SevenNet-l3i5 (machine-learned potential) gives RuCoNi (I4mm) a shear modulus (Hill average) of 91.45 GPa, a Young's modulus (Hill average) of 243.5 GPa, an elastic constant C11 of 381.7 GPa, an elastic constant C12 of 111.7 GPa, an elastic constant C13 of 221.8 GPa and an elastic constant C33 of 297.1 GPa.

MACE-MPA-0 (machine-learned potential) predicts that YScLa2O6 (P21/c) has a shear modulus (Hill average) of 66.51 GPa, a Young's modulus (Hill average) of 173.2 GPa, a Poisson's ratio (Hill average) of 0.302, a longitudinal speed of sound in a polycrystal of 6.350 km/s, a transverse speed of sound in a polycrystal of 3.383 km/s and an elastic Debye temperature of 461.4 K.

PET-OMat-S (machine-learned potential) predicts that W6C5 (C2/m) has a shear modulus (Hill average) of 173.0 GPa, a Young's modulus (Hill average) of 445.2 GPa, a Poisson's ratio (Hill average) of 0.287, a longitudinal speed of sound in a polycrystal of 6.036 km/s, a transverse speed of sound in a polycrystal of 3.298 km/s and an elastic Debye temperature of 491.8 K.

MACE-MPA-0 (machine-learned potential) gives In2AlN3 (I-4m2) a shear modulus (Hill average) of 60.95 GPa, a Young's modulus (Hill average) of 159.2 GPa, an elastic constant C11 of 233.1 GPa, an elastic constant C12 of 53.79 GPa, an elastic constant C13 of 115.9 GPa and an elastic constant C33 of 196.8 GPa.

PBE+D3(BJ) predicts that cristobalite-like boron phosphate has a shear modulus (Hill average) of 65.11 GPa, a Young's modulus (Hill average) of 147.9 GPa, an elastic constant C11 of 154.5 GPa, an elastic constant C12 of -27.79 GPa and an elastic constant C13 of 55.70 GPa.

PET-MAD-S 1.6 (machine-learned potential) gives LiMgAgSn (F-43m) a shear modulus (Hill average) of 17.78 GPa, a Young's modulus (Hill average) of 48.20 GPa, an elastic constant C11 of 59.09 GPa, an elastic constant C12 of 54.01 GPa, an elastic constant C44 of 47.76 GPa and a Poisson's ratio (Hill average) of 0.356.

MACE-MPA-0 (machine-learned potential) gives HfNbN2 (P3m1) (remark: doubtful: it relaxed to a cell whose proportions differ from the given one's by over 8%) a shear modulus (Hill average) of 38.61 GPa, a Young's modulus (Hill average) of 108.9 GPa, an elastic constant C11 of 269.9 GPa, an elastic constant C12 of 178.0 GPa, an elastic constant C13 of 184.2 GPa and an elastic constant C33 of 213.4 GPa.

PET-OMat-S (machine-learned potential) gives NbRuCo (Imma) a shear modulus (Hill average) of 80.63 GPa and a Young's modulus (Hill average) of 216.7 GPa.

PET-OMat-S (machine-learned potential) predicts that TlInPAs (Pmm2) has a shear modulus (Hill average) of 24.04 GPa, a Young's modulus (Hill average) of 61.45 GPa, a Poisson's ratio (Hill average) of 0.278, a longitudinal speed of sound in a polycrystal of 3.595 km/s, a transverse speed of sound in a polycrystal of 1.994 km/s and an elastic Debye temperature of 214.8 K.

EAM (force field) predicts that hcp rhenium has a shear modulus (Hill average) of 168.9 GPa, a Young's modulus (Hill average) of 441.6 GPa, an elastic constant C11 of 611.7 GPa, an elastic constant C12 of 299.7 GPa, an elastic constant C13 of 234.0 GPa and an elastic constant C33 of 681.4 GPa. In the lab, it shows a shear modulus of 178 GPa (hexagonal), a Young's modulus of 466 GPa (hcp), a C11 of 612.5 GPa (single crystal, 300 K), a C12 of 277 GPa (hexagonal, single crystal, 293 K, ultrasonic), a C13 of 206 GPa (single crystal, 300 K) and a C33 of 717 GPa (hexagonal, single crystal, 293 K, ultrasonic).

PBE+D3(BJ) predicts that ordered InTe0.5Se0.25S0.25 (P3m1) has a shear modulus (Hill average) of 13.56 GPa, a Young's modulus (Hill average) of 34.81 GPa, an elastic constant C11 of 57.10 GPa, an elastic constant C12 of 19.05 GPa, an elastic constant C13 of 16.40 GPa and an elastic constant C33 of 32.90 GPa.

PET-OMat-S (machine-learned potential) gives TaSi2CGe2 (Imm2) a shear modulus (Hill average) of 35.79 GPa and a Young's modulus (Hill average) of 96.28 GPa.

MACE-MPA-0 (machine-learned potential) predicts that Bi2ScAlO6 (P4/mmm) has a shear modulus (Hill average) of 86.75 GPa, a Young's modulus (Hill average) of 220.7 GPa, an elastic constant C11 of 283.2 GPa, an elastic constant C12 of 100.2 GPa, an elastic constant C13 of 100.8 GPa and an elastic constant C33 of 281.9 GPa.

PET-OMat-S (machine-learned potential) gives Co6ZrSnGe5 (P-6m2) a shear modulus (Hill average) of 83.83 GPa, a Young's modulus (Hill average) of 214.5 GPa, an elastic constant C11 of 267.3 GPa, an elastic constant C12 of 95.21 GPa, an elastic constant C13 of 88.49 GPa and an elastic constant C33 of 398.3 GPa.

DFT (LDA) predicts that ordered Mg0.5Zn0.5Cl2 (P-4m2) has a shear modulus (Hill average) of 7.00 GPa, a Young's modulus (Hill average) of 19.63 GPa, an elastic constant C11 of 63.99 GPa, an elastic constant C12 of 16.64 GPa and an elastic constant C13 of 30.10 GPa.

DFT (LDA) predicts that GaBP2 (P-4m2) has a shear modulus (Hill average) of 83.84 GPa, a Young's modulus (Hill average) of 205.3 GPa, an elastic constant C11 of 240.5 GPa, an elastic constant C12 of 40.24 GPa, an elastic constant C13 of 79.80 GPa and an elastic constant C33 of 240.2 GPa.